Calculated properties

VFe4(001) surface [Fmmm] by r²SCAN → work function 4.85 eV
ZrCoSi [Pnma], (201) surface by r²SCAN → work function 3.89 eV
RbAl2Ge2(001) surface [I4/mmm] by r²SCAN → work function 1.71 eV
Co2NiGe2(011) surface [Pmma], NM calculation by PBEsol → work function 4.81 eV
YSnGe(041) surface [Cmcm] by r²SCAN → work function 4.30 eV
Mn2Ir(010) surface [Cmmm] by r²SCAN → work function 4.55 eV
ThSi2-type YSi2 [I41/amd], (112) surface by r2SCAN+rVV10 → work function 4.10 eV; vs measured: YSi2 (phase not stated): work function 3 eV
ordered Hf0.25Ti0.75(20-21) surface [P6/mmm] by r2SCAN+rVV10 → work function 4.01 eV
PrPdSb2(001) surface [P4/nmm] by r²SCAN → work function 4.69 eV
YPdGa2(041) surface [Cmcm] by r2SCAN+rVV10 → work function 3.89 eV
Ru5PtGa6(100) surface [Immm] by RPBE → work function 4.58 eV
ScTaRu2 [Fm-3m], (221) surface by r2SCAN+rVV10 → work function 3.88 eV
TmHfN2(110) surface [P4/mmm] by r²SCAN → work function 1.68 eV
MgB(0001) surface [R-3m] by r²SCAN → work function 4.23 eV
VMo(131) surface [Cmmm] by r²SCAN → work function 4.00 eV
ZrB4(221) surface [P4/mbm] by r2SCAN+rVV10 → work function 4.17 eV
LaAg3Au(100) surface [P2_1/m] by r²SCAN → work function 3.74 eV
Nb2Mo(103) surface [I4/mmm] by r²SCAN → work function 4.57 eV
Heusler MgNi2In(221) surface [Fm-3m], NM calculation by PBEsol → work function 4.05 eV
TmNiGe3(101) surface [Cmmm], NM calculation by r²SCAN → work function 4.11 eV
HfTa2C [Cmmm], (100) surface by r2SCAN+rVV10 → work function 4.61 eV
LuAgSb2 [P4/nmm], (103) surface by r²SCAN → work function 4.41 eV
KAu2Sn(011) surface [Pnma] by r²SCAN → work function 1.86 eV
FeSi2 [P4/mmm], (101) surface by r²SCAN → work function 4.59 eV; vs measured: FeSi2 (Cmce): work function 4.7 eV (film, ultraviolet photoelectron spectroscopy)
W3Re(210) surface [Pm-3n] by r²SCAN → work function 4.58 eV
Sc2PdAl8 [P4/mmm], (113) surface by LDA → work function 4.57 eV
YPd5P(001) surface [P4/mmm] by r²SCAN → work function 5.25 eV
Ti4ZnN2(10-14) surface [R-3m] by r²SCAN → work function 3.80 eV
Mn10Si3Sb3 [P-62m], (10-12) surface by r²SCAN → work function 4.22 eV
ZrNiIr(10-10) surface [P6_3/mmc], NM calculation by r²SCAN → work function 3.28 eV
Zr6O(11-23) surface [P-31m] by r²SCAN → work function 3.52 eV
CaZn(010) surface [Cmcm] by r²SCAN → work function 2.62 eV